Simulation summary

- SrNiF₆ (R3̄m), (112̄0) face, film 10.7 angstroms in thickness: r²SCAN+rVV10 calculated direct band gap 1.824 eV
- AgSbS₂ (silver antimony sulfide) (Pnma): DFT (PBEsol) calculated direct band gap 1.250 eV; vs measured: AgSbS2 (miargyrite, monoclinic, Cc): band gap = 1.72 eV (powder, diffuse reflectance spectroscopy)